[revPBE] orthorhombic Ta2NbC3 (Immm): DOS within ~0.4 eV of E_F = 0.324 states/eV per atom
[r²SCAN] rhombohedral TaNbC2 (R-3m), V_C⁰ defect, supercell size: 28 atoms: DOS within ~0.4 eV of E_F = 0.347 states/eV per atom
[PBEsol] orthorhombic Mn4Pt5Ni7 (Cmm2): DOS within ~0.4 eV of E_F = 0.948 states/eV per atom, near-E_F spin polarization = 17.42 %, maximum local spin moment = 3.252 μB
[PBE] monoclinic TaNbP2 (Cm), Si_P defect (site 7 of 8), x_Si = 12.5% (remark: doubtful): DOS within ~0.4 eV of E_F = 0.333 states/eV per atom
[PBEsol] Fe3Co2Al (P4/mmm), neutral C interstitial, 24-atom cell: DOS within ~0.4 eV of E_F = 0.849 states/eV per atom, near-E_F spin polarization = -51.90 %, cell spin magnetic moment = 38.42 μB
[r²SCAN] 2H-BaCoO3 (P63/mmc), Sr substituting for Ba, 16.7% Sr (remark: doubtful: the cells may differ in a second way, such as a distortion that only some of them made, so their differences needn't come from the stated change): DOS within ~0.4 eV of E_F = 0.348 states/eV per atom
[PBEsol] hexagonal Ti2TaAlC2 (P6_3mc), Nb_Ta defect, x_Nb = 16.7%: DOS within ~0.4 eV of E_F = 0.324 states/eV per atom
[PBEsol] cubic Ir3Pt (Pm-3m): DOS within ~0.4 eV of E_F = 1.213 states/eV per atom, ħω_p (directional average) = 9.482 eV, direction-averaged ρλ = 3.624 10⁻¹⁶ Ω m², ΔH_mix from the Fm-3m end members Pt and Ir = 91.28 meV per atom
[PBE] Nb4TeS3Se4, two-dimensional (2D) nanosheet: DOS within ~0.4 eV of E_F = 0.511 states/eV per atom
[AM05] tetragonal Ti2C (I4_1/amd): DOS within ~0.4 eV of E_F = 0.726 states/eV per atom
[r²SCAN] W3CrMo2N6 (R3): DOS within ~0.4 eV of E_F = 0.525 states/eV per atom
[LDA] Ta2Hf2CN3 (P-6m2), Zr substituting for Hf, 1 in 8: DOS within ~0.4 eV of E_F = 0.301 states/eV per atom
[r2SCAN+D3(BJ)] orthorhombic WMo2ReS8 (Pmm2), V_S⁰ defect (next to 1 Mo and 2 Re), supercell size: 24 atoms (remark: doubtful: the average over energy may be far from the value at the Fermi level itself, and can even change the other way): DOS within ~0.4 eV of E_F = 0.122 states/eV per atom
[PBEsol] body-centered cubic W: DOS within ~0.4 eV of E_F = 0.471 states/eV per atom, VRH shear modulus G = 157.7 GPa, Young's modulus (Voigt–Reuss–Hill average) = 407.1 GPa, C11 = 546.2 GPa, C12 = 214.1 GPa, C44 = 152.3 GPa [experiment: shear modulus = 152 GPa (single crystal, same in all directions), Young's modulus = 407 GPa (bcc, 298 K), C11 = 501 GPa (cubic, single crystal, 293 K), C12 = 198 GPa (cubic, single crystal, 293 K), C44 = 160.83 GPa (cubic, single crystal, 297 K)]
[PBE] tetragonal NaLiSc2Te4 (P4/mmm): DOS within ~0.4 eV of E_F = 0.222 states/eV per atom
[PBEsol] tetragonal Ti2WMoAl12 (I4/mmm), W_Al⁰ defect (next to 8 Al, 2 Mo and 2 W), supercell size: 32 atoms: DOS within ~0.4 eV of E_F = 0.390 states/eV per atom
[r²SCAN] SrSbBi (P4/nmm): DOS within ~0.4 eV of E_F = 0.344 states/eV per atom
[PBE+D3(BJ)] mitrofanovite Pt3Te4, Cl_Te defect (site 2 of 2), 1 of 16 replaced: DOS within ~0.4 eV of E_F = 0.383 states/eV per atom
[r²SCAN] trigonal Sr3ZrTiRuO9 (P3m1), La_Sr defect (site 2 of 3), x_La = 16.7%: DOS within ~0.4 eV of E_F = 0.180 states/eV per atom, near-E_F spin polarization = -98.11 %, cell spin magnetic moment = 3 μB, maximum local spin moment = 0.900 μB
[r²SCAN] Si2CGe (Cm), neutral Ge-on-Si antisite (site 4 of 6), 36-atom cell: DOS within ~0.4 eV of E_F = 0.165 states/eV per atom
[rev-vdW-DF2] Y2C2IBr, Se_Br defect in a sheet, 1 of 4 replaced: DOS within ~0.4 eV of E_F = 0.235 states/eV per atom
[optB88-vdW] tetragonal Ta3Al5 (P4/mmm), V_Ta⁰ defect (site 1 of 3), supercell size: 32 atoms: DOS within ~0.4 eV of E_F = 0.505 states/eV per atom
[r²SCAN] Nb (Im-3m): DOS within ~0.4 eV of E_F = 1.365 states/eV per atom, ħω_p (directional average) = 9.151 eV, direction-averaged ρλ = 4.017 10⁻¹⁶ Ω m² [experiment: plasma energy = 7.91 eV (from infrared Drude fit, optical), product of resistivity and mean free path = 3.72 10⁻¹⁶ Ω m² (the material constant of Mayadas et al.)]
[r²SCAN] rhombohedral Zr4WC5 (R-3m), V_C⁰ defect (site 2 of 3), supercell size: 30 atoms: DOS within ~0.4 eV of E_F = 0.263 states/eV per atom